Computed values

the study of adsorption in HSE06 (starting from r2SCAN's structures) gives the (101) facet of Ba3GeO5 (P4/ncc) (remark: at this coverage) an adsorption energy of H by HSE06 of -0.26 eV. r2SCAN+rVV10 gives NbS (P4/nmm) a net moment of 0.0 μB per atom. DFT-r2SCAN gives the (131) facet of YNi4Ru (Cmmm) a surface energy of 2.1 J/m². DFT-r2SCAN predicts that Y2ScPd3 (Cmcm) has a shear modulus of 29 GPa and a Young's modulus of 79 GPa. DFT-r2SCAN gives Ti7TcO16 (P21/m) a net moment of 0.0 μB per atom. DFT-PBEsol gives WNiB (Pnma) a net moment of 0.0 μB per atom. DFT-r2SCAN predicts that the (311) surface of Ti3Co4Be7Si (Fm-3m) (no spin) has a surface energy of 2.7 J/m². DFT-HSE06 predicts that NaHfBO4 (Pnma) has a calculated least direct gap of 5.99 eV, a calculated band gap with spin-orbit coupling of 5.84 eV, a density of 6.21 g/cm³ and an energy above competing phases of 57 meV/atom. r2SCAN+U gives NiAlO(AsO4) (C2/c) a calculated least direct gap of 3.24 eV and a calculated band gap with spin-orbit coupling of 3.23 eV. r2SCAN+rVV10 gives Ta7Se4S9 (R3) a density of 8.02 g/cm³, an energy above competing phases of 2 meV/atom, a cohesive energy of 6.00 eV/atom and a states at Fermi level of 0.31 per eV per atom. DFT-HSE06 predicts that Tl3InTiGeO10 (Pmn21) has an energy of formation of -1.4 eV per atom. Measurements on BaZn2As2 (tetragonal ThCr2Si2-type (beta), I4/mmm) find a band gap of 0.23 eV (ceramic, four-probe dc conductivity). DFT-HSE06 predicts that alpha-BaZn2As2 (Pnma) has a calculated least direct gap of 0.73 eV and a calculated band gap with spin-orbit coupling of 0.66 eV. DFT-HSE06 gives Cs10LiBiCu4Nb4Te20 (C2) a calculated band gap with spin-orbit coupling of 0.73 eV. DFT-r2SCAN gives a neutral zinc monovacancy in ErZnIn (P63mc) (remark: 4f moments left out) a change of the net moment by a vacancy of 0.00 μB. DFT-PBEsol predicts that ThPdSiO (P4/nmm) has a calculated band gap of 0.0 eV. DFT-r2SCAN predicts that the (131) facet of Li8Th3ZrTe12 (P2) has a surface energy of 0.3 J/m². DFT-PBEsol gives KSc21B24Sb6O2N4 (P-62m) a volume of 13 Å³ per atom. DFT-HSE06 predicts that MgMo2O7 (C2/c) has a calculated band gap of 5.2 eV. r2SCAN+rVV10 predicts that Ta2PtSe7 (C2/m) has a volume of 22 Å³ per atom. DFT-r2SCAN predicts that ZnInF3 (Pm-3m) has a density of 5.64 g/cm³, an energy above competing phases of 66 meV/atom and a cohesive energy of 3.51 eV/atom. r2SCAN+rVV10 gives Ba5Bi3O (I4/mcm) a density of 6.40 g/cm³, an energy above competing phases of 4 meV/atom and a cohesive energy of 3.99 eV/atom. DFT-r2SCAN gives YNi6Ga4 (P-6m2) a density of 8.03 g/cm³, an energy above competing phases of 42 meV/atom, a cohesive energy of 4.37 eV/atom and a states at Fermi level of 0.62 per eV per atom. r2SCAN+U+rVV10 predicts that the (001) facet of TlCu3O4 (P4/mmm) (remark: may be polar) has a surface energy of 0.4 J/m². DFT-r2SCAN predicts that Ba2WP3 (C2/m) has a net moment of 0.0 μB per atom.